First-principles data

Calculations on ScGaN2 (space group P3m1) (+1.5% biaxial strain in the (0001) plane) with HSE06 yield a calculated lowest direct bandgap of 3.137 eV. Calculations on antifluorite Be$_{2}$C (external pressure of 20 GPa) with PET-OMAD-S (machine-learned potential) yield a cell volume per atom of 6.1 Å³/atom. When Be2C (Fm-3m) at ambient pressure is measured, the volume is 6.77 Å³/atom (diffraction). Calculations on Ag (external pressure of 6 GPa) with r2SCAN (remark: doubtful) yield a density of states N(E) averaged over approximately E$_{F}$ ± 0.2 eV of 0.249 states/eV per atom. With PBE, we obtain for SrTl (space group Pm$\bar{3}$m) a density of states N(E) averaged over approximately E$_{F}$ ± 0.2 eV of 0.590 states/eV per atom, a Fermi-surface average of v$_{F}$ of 7.874 10⁵ m/s, an arithmetic mean of the Voigt and Reuss shear moduli of 15.32 GPa, a VRH-averaged elastic modulus E of 38.00 GPa, an elastic constant C$_{11}$ of 37.47 GPa and an elastic constant C$_{12}$ of 17.81 GPa. With PBEsol, we obtain for zinc-blende ZnS (space group F$\bar{4}$3m) (external pressure of 3 GPa) a cell volume per atom of 18.5 Å³/atom. When ZnS (F-43m) at ambient pressure is measured, the volume is 19.78 Å³/atom (diffraction). With PBEsol, we obtain for YCdPb (space group F$\bar{4}$3m) a density of states N(E) averaged over approximately E$_{F}$ ± 0.2 eV of 0.641 states/eV per atom, a Fermi-surface average of v$_{F}$ of 5.243 10⁵ m/s, an arithmetic mean of the Voigt and Reuss shear moduli of 6.97 GPa, a VRH-averaged elastic modulus E of 20.00 GPa, an elastic constant C$_{11}$ of 59.29 GPa and an elastic constant C$_{12}$ of 47.45 GPa. Calculations on SrSi (space group Cmcm) (lattice fixed to that of CaSi) with PBE yield a density of states N(E) averaged over approximately E$_{F}$ ± 0.2 eV of 0.348 states/eV per atom and a Fermi-surface average of v$_{F}$ of 3.656 10⁵ m/s. Calculations on Ga$_{3}$BAs$_{4}$ (space group P$\bar{4}$3m) with PBEsol yield a highest zone-center phonon frequency of the computed cell of 524.5 cm^-1 and an excess enthalpy over a mechanical mixture of F$\bar{4}$3m GaAs and F$\bar{4}$3m BAs of 112.6 meV/atom. Calculations on Cs$_{2}$AgBiCl$_{6}$ double perovskite (space group Fm$\bar{3}$m) with HSE06@PBE yield a calculated lowest direct bandgap of 3.878 eV. Calculations on GaAs (external pressure of 0.5 GPa) with HSE06@PBE yield a calculated lowest direct bandgap of 1.323 eV. In experiments on GaAs (F-43m) at ambient pressure, the band gap is 1.43 eV (bulk). Calculations on fluorite-type PtAl2 (space group Fm-3m) (+4.5% biaxial strain in the (110) plane, other dimensions held) with MEAM (force field) (remark: without LO-TO splitting) yield a highest phonon wavenumber at q = 0 (without LO–TO splitting) of 357 cm^-1. Calculations on L10 PtZn with PBE yield a calculated VBM–CBM gap of 0.00 eV.